First-principles data

DFT (PBE) predicts that chalcopyrite CuGaS₂ has a calculated direct band gap of 0.680 eV. Experimentally, it has a band gap of 2.4 eV (chalcopyrite, 300 K).
PET-OMat-S (machine-learned potential) gives MgCdHg₃Se₅ in Imm2 a K_0 of 43 GPa.
DFT (PBEsol) gives Sn₂GeSiO₈ in I4̄ (-0.8% biaxial strain in the (110) plane) a calculated direct band gap of 1.671 eV.
GFN1-xTB (tight binding) predicts that ordered Sn₀.₅Ge₀.₂₅Si₀.₂₅ in R3m (-1% uniaxial strain along [0001]) has a volume per atom of 28 Å^3/atom.
MACE-MPA-0 (machine-learned potential) gives GdScO₃ in Pmm2 a volume per atom of 15 Å^3/atom. Experimentally, GdScO3 (Pnma) has a volume of 12.47 Å³/atom (diffraction).
DFT (PBE) gives Lu2GaAlO6 in R3 (on the lattice of In2GaAlO6) (remark: without LO-TO splitting) a maximum zone-center phonon frequency (no LO-TO splitting) of 666 1/cm.
DFT (PBE) predicts that fluorite HfH₂ in Fm3̄m has a near-Fermi-level density of states (DOS, window half-width ≈ 0.2 eV) of 0.412 states/eV per atom and a mean Fermi velocity ⟨v_F⟩ of 2.804 10⁵ m/s.
PW91 predicts that SiGe in Pmma (-2.4% biaxial strain in the (100) plane) (remark: without LO-TO splitting) has a maximum zone-center phonon frequency (no LO-TO splitting) of 477 1/cm. As measured, Si0.5Ge0.5 (diamond-type random alloy, Fd-3m) has a highest zone-centre phonon of 490 cm⁻¹ (film, 300 K, Raman scattering).
DFT (PBE) gives Cs₂SnBr₆ in Fm3̄m a K_0 of 8 GPa. As measured, it has a bulk modulus of 11 GPa (powder, synchrotron X-ray diffraction to 20 GPa).
DFT-LDA predicts that PdNi in R-3m has a volume per atom of 12 Å^3/atom.
GW (G₀W₀@PBE) gives YScGaN₃ in P3m1 (on the lattice of YScInN3) a calculated energy band gap of 1.7 eV.
DFT (PBEsol) predicts that Ag₃CuPd₂Sn₂ in Amm2 has a crystallographic density D_x of 10.49 g/cm3, a mean nearest-neighbor separation of 2.791 Å, a cell parameter a of 4.577 Å, a lattice constant b of 5.908 Å, a c of 9.799 Å and a mean distance between the palladium site and the 12 closest atoms of 2.863 Å.
DFT (PBE) predicts that GeNiSi in F4̄3m (-2% biaxial strain in the (001) plane) has a volume per atom of 15 Å^3/atom.
RPBE predicts that Ca3Ce3CdPb in R-3m has a magnetic moment of 0.5 μ_B/atom.
DFT (PBE) gives rock-salt ZrC in Fm-3m a Debye temperature from elastic constants of 697.0 K. Measurements on ZrC (Fm-3m) find a Debye temperature of 649 K (NaCl type, calorimetric).
PET-OMat-S (machine-learned potential) gives Ni₃Pd₃Sn₂ in Pm a VRH shear modulus G of 39.38 GPa and a modulus of elasticity (Hill average) of 108.8 GPa.
PW91 predicts that Pb2SnTiO6 in P4/mmm has a calculated energy band gap of 1.9 eV.
LAK gives epsilon-Au₃In a near-Fermi-level density of states (DOS, window half-width ≈ 0.2 eV) of 0.286 states/eV per atom.
PET-MAD-S 1.6 (machine-learned potential) predicts that CsTlTiBr₆ in P3m1 has a volume per atom of 34 Å^3/atom.
DFT (PBE) predicts that InTe in Fm-3m (-3% uniaxial strain along [001]) has a crystallographic density D_x of 6.570 g/cm3, a mean nearest-neighbor separation of 3.049 Å, a minimum first-shell coordination distance d_min of In of 3.049 Å, a distance from In to its farthest first-shell neighbor of 3.170 Å and a mean transverse normal strain of 0.836 %. Measurements on unstrained InTe (I4/mcm) find a density of 6.29 g/cm³ (298 K).
MACE-MPA-0 (machine-learned potential) gives AcN in P6₃mc an elastic stiffness c44 of 25.02 GPa, an isotropic Poisson ratio (VRH) of 0.394, a polycrystalline longitudinal sound velocity of 3.038 km/s, a S-wave velocity of the polycrystalline material of 1.270 km/s and a Debye temperature from elastic constants of 146.2 K.
DFT-LDA gives ordered SnSe₁.₅Te₀.₅ in P3m1 a near-Fermi-level density of states (DOS, window half-width ≈ 0.2 eV) of 0.505 states/eV per atom.
DFT (PBE) predicts that Al₃Te₄ in Fd3̄m (on the lattice of Ga3Te4) has a near-Fermi-level density of states (DOS, window half-width ≈ 0.4 eV) of 0.293 states/eV per atom.
GFN1-xTB (tight binding) predicts that W2MoVS8 in Pmm2 has a near-Fermi-level density of states (DOS, window half-width ≈ 0.4 eV) of 0.384 states/eV per atom, a VRH shear modulus G of 26.05 GPa and a modulus of elasticity (Hill average) of 67.05 GPa.
DFT (PBE) gives TiWO₅ in Pmn2₁ (-0.75% biaxial strain in the (100) plane) a cell parameter a of 3.830 Å, a lattice constant b of 3.889 Å, a c of 12.60 Å, a crystallographic density D_x of 5.518 g/cm3, a mean nearest-neighbor separation of 1.817 Å and a minimum first-shell coordination distance d_min of W of 1.778 Å.
revPBE predicts that Y₆InC₂Pb in P4/mmm has an electronic DOS g(E_F) of 0.324 states/eV per atom.
DFT (PBEsol) gives Sc₆GaTe₂ in P6̄2m a heat of formation of -0.8 eV per atom.
HSE06@PBE gives SiO₂ in I4₁/amd (+3% biaxial strain in the (100) plane) a calculated energy band gap of 7.5 eV. In experiments on unstrained SiO2 (phase not stated), the band gap is 8.95 eV.
rSCAN gives Pb₃WS₆ in Fm3̄m (remark: doubtful) a near-Fermi-level density of states (DOS, window half-width ≈ 0.2 eV) of 0.194 states/eV per atom.
DFT (r2SCAN) predicts that ZrAg5Sn2 in Pmm2 (-1% biaxial strain in the (100) plane) has a volume per atom of 19 Å^3/atom.
DFT (PBEsol) predicts that ordered Na₀.₅Li₀.₅H in P4/mmm has an effective mass of electrons of 0.45 m0.
DFT (PBEsol) predicts that half-Heusler ScPdSb in F4̄3m has a volume per atom of 21 Å^3/atom.